Calculated properties

monoclinic ordered Al0.5In0.5N (space group Cm, No. 8), +0.75% biaxial strain in the (001) plane
functional: PBEsol
directionally averaged hole effective mass (harmonic mean): 0.377 m₀
strain energy Es: 1.225 meV/atom
average in-plane normal stress (+ tensile, − compressive): 2.035 GPa

LaGa3B4O12 (space group R32)
functional: SevenNet-l3i5 (machine-learned potential)
remark: without LO-TO splitting
highest optical phonon frequency at Γ: 1286 cm^-1

hexagonal SbPbS2 (space group P63/mmc, No. 194)
functional: r2SCAN
N(E) within ~0.2 eV of EF: 0.297 states/eV per atom

tetragonal ordered Sn0.5Si0.5O2 (space group I-4, No. 82), on the lattice of GeSiO4
functional: MACE-MPA-0+D3(BJ) (machine-learned potential)
incompressibility: 24 GPa

rocksalt LiCl (space group Fm-3m, No. 225), at 6 GPa
functional: r2SCAN
directionally averaged hole effective mass (harmonic mean): 1.169 m₀
Tm: 1623 K
experiment: LiCl (Fm-3m) at ambient pressure: melting point = 613 °C, or 886 K

trigonal PdTe2 (space group P-3m1, No. 164), +1.2% biaxial strain in the (0001) plane
functional: PBEsol
cell volume per atom: 24.1 Å³/atom
experiment: unstrained PdTe2 (P-3m1): volume = 23.90 Å³/atom (113 K, diffraction)

hexagonal HfSiC2 (space group P63mc, No. 186), +0.8% biaxial strain in the (0001) plane
functional: PBEsol
remark: doubtful
total (electronic + ionic) dielectric constant: 19.1

orthorhombic ordered CdS0.75Se0.25 (space group Amm2, No. 38), +1.5% uniaxial strain along [010]
functional: PET-OMat-S (machine-learned potential)
strain energy Es: 0.906 meV/atom
tension-positive uniaxial stress: 0.707 GPa

monoclinic VTaO5 (space group Pm, No. 6), at 15 GPa
functional: r2SCAN
calculated direct gap Eg,dir: 1.624 eV

SnCs2I6 double perovskite, -1% uniaxial strain along [001]
functional: PBE+D3(BJ)
cell volume per atom: 44.4 Å³/atom
experiment: unstrained SnCs2I6 (Fm-3m): volume = 43.67 Å³/atom (293 K, diffraction)

orthorhombic WSeTe (space group Pnma, No. 62)
functional: B3LYP
calculated band gap: 1.91 eV

tetragonal VNb2Ti2N5 (space group I4mm, No. 107)
functional: PET-OMat-S (machine-learned potential)
remark: without LO-TO splitting
highest optical phonon frequency at Γ: 653 cm^-1

LaZn (space group Pm-3m)
functional: PBE
incompressibility: 48 GPa

β-Si3N4, at 6 GPa
functional: PBEsol
total (electronic + ionic) dielectric constant: 8.1
experiment: Si3N4 (P63/m) at ambient pressure: static permittivity = 7.9 (ceramic, hot-pressed, at 10 GHz)

hexagonal GaBa3PO7 (space group P63mc, No. 186)
functional: PBE
cell volume per atom: 18.6 Å³/atom

cubic InCs2SbBr6 (space group Fm-3m, No. 225), -2% biaxial strain in the (111) plane
functional: PBEsol
cell volume per atom: 37.7 Å³/atom

hcp Al (space group P63/mmc)
functional: PET-OMAD-S (machine-learned potential)
remark: without LO-TO splitting
highest optical phonon frequency at Γ: 305 cm^-1

rhombohedral Ga3InCd2O8 (space group R-3m, No. 166)
functional: PBEsol
incompressibility: 160 GPa

monoclinic In2SiGeO7 (space group Cm, No. 8)
functional: PBEsol
minimum distance from O to its nearest neighbors: 1.613 Å
longest center-to-vertex distance in the O coordination polyhedron: 1.761 Å

monoclinic Nb2HfCN2 (space group C2, No. 5)
functional: PET-OMat-S (machine-learned potential)
energy relative to the Immm ordering: -16.95 meV/atom

InGaAsN (space group I212121)
functional: PBEsol
cell volume per atom: 18.4 Å³/atom

fcc Ti, at 2 GPa
functional: optB88-vdW
cell volume per atom: 16.8 Å³/atom
experiment: Ti (P63/mmc) at ambient pressure: volume = 17.66 Å³/atom (diffraction)

trigonal Sn2InAu (space group P-3m1, No. 164)
functional: PET-MAD-S 1.6 (machine-learned potential)
remark: without LO-TO splitting
highest optical phonon frequency at Γ: 138 cm^-1

WPI (space group P-6m2)
functional: PET-MAD-S 1.6 (machine-learned potential)
remark: doubtful: it includes the strain energy of another functional's geometry
heat of formation: 0.38 eV atom⁻¹

monoclinic MnHgS2 (space group Cm, No. 8)
functional: MACE-MPA-0 (machine-learned potential)
heat of formation: -0.34 eV atom⁻¹

rocksalt TaC (space group Fm-3m, No. 225)
functional: PBEsol
cell volume per atom: 10.9 Å³/atom
experiment: volume = 11.04 Å³/atom (diffraction)

cubic ZrTiSrBaO6 (space group F-43m, No. 216), -0.8% biaxial strain in the (001) plane
functional: PBEsol
density ρ: 5.838 g/cm³
nearest-neighbor distance averaged over all atoms: 2.142 Å
minimum distance from Sr to its nearest neighbors: 2.838 Å
longest center-to-vertex distance in the Sr coordination polyhedron: 2.856 Å
strain perpendicular to the (001) plane: 0.469 %

tetragonal Ga2AlYN4 (space group I-4, No. 82), -0.8% uniaxial strain along [001]
functional: HSE06@PBE
calculated direct gap Eg,dir: 3.708 eV

monoclinic Ta2O5 (space group C2/m, No. 12)
functional: HSE06@PBE
calculated direct gap Eg,dir: 5.137 eV
experiment: Ta2O5 (Amm2): band gap = 4.0 eV (powder, diffuse reflectance)

In4Ga2As3Sb3 (space group P3m1)
functional: PBE
cell volume per atom: 31.6 Å³/atom

orthorhombic TlYBr4 (space group Cmmm, No. 65), +2.25% uniaxial strain along [001]
functional: LDA
strain energy Es: 1.402 meV/atom
tension-positive uniaxial stress: 0.597 GPa

monoclinic TaTiGe2Si2 (space group C2, No. 5)
functional: rSCAN
remark: doubtful: it includes the strain energy of another functional's geometry
heat of formation: -0.37 eV atom⁻¹